DFT results

trigonal InGaP2 [P3m1] by PET-MAD-S 1.6 (machine-learned potential) (remark: without LO-TO splitting) => highest optical phonon frequency at Γ 352 cm-1 [measured: InGaP2 (alloy, F-43m): highest zone-centre phonon = 372 cm⁻¹ (infrared transmission)]